First-principles data

MEAM (force field) gives intermetallic MnFe3 (P4/mmm, tetragonal) a volume per atom of 11.8 Å³ per atom. GFN1-xTB (tight binding) predicts that Mo3ReSSe7 (P3m1, trigonal) (remark: doubtful: it relaxed to a cell whose proportions differ from the given one's by over 8%) has a volume per atom of 19.6 Å³ per atom. rev-vdW-DF2 predicts that TaMoTe4 (P-6m2) has a volume per atom of 26.1 Å³ per atom. PET-OMAD-S (machine-learned potential) predicts that AuAg9InSn (P4mm) (+1% uniaxial strain along [001]) has a volume per atom of 17.6 Å³ per atom. SevenNet-0 (machine-learned potential) gives Ba2ZrTiO6 (P4mm) a volume per atom of 14.5 Å³ per atom. PBE+D3(BJ) predicts that 2H-WSe2 (-3% isotropic strain within the (0001) plane) has a volume per atom of 18.9 Å³ per atom. In experiments on unstrained WSe2 (P63/mmc), the volume is 20.15 Å³/atom (diffraction). GFN1-xTB (tight binding) predicts that AlB5P6 (Amm2, orthorhombic) has a volume per atom of 17.6 Å³ per atom. r²SCAN+D3(BJ) predicts that the lithium chloride LiCl (F-43m, cubic) (remark: doubtful) has a volume per atom of 19.7 Å³ per atom. Measurements on LiCl (Fm-3m) find a volume of 17.00 Å³/atom (diffraction). PBEsol gives YRu3Si2 (P6/mmm) a volume per atom of 15.8 Å³ per atom. r²SCAN+D3(BJ) predicts that Al4TeSeS2 (P3m1, trigonal) (+1% isotropic strain within the (0001) plane) has a volume per atom of 25.0 Å³ per atom. PBEsol predicts that B2 TiPt has a volume per atom of 15.5 Å³ per atom. As measured, it has a volume of 16.26 Å³/atom (diffraction). SevenNet-0+D3(BJ) (machine-learned potential) predicts that Sb4OSe4Te (Cm, monoclinic) (-1% isotropic strain within the (100) plane) has a volume per atom of 26.5 Å³ per atom. PBEsol gives Ni3CuIn2 (P-6m2) a volume per atom of 13.7 Å³ per atom. r²SCAN+D4 gives zinc-blende GaSb a volume per atom of 28.5 Å³ per atom. PBE gives the hafnium zirconium vanadium nitride HfZr2VN4 (Pmm2, orthorhombic) ([010] axis strained uniaxially by -2.4%) a volume per atom of 11.2 Å³ per atom. PBEsol predicts that LaRhPb3 (I4mm) has a volume per atom of 26.9 Å³ per atom.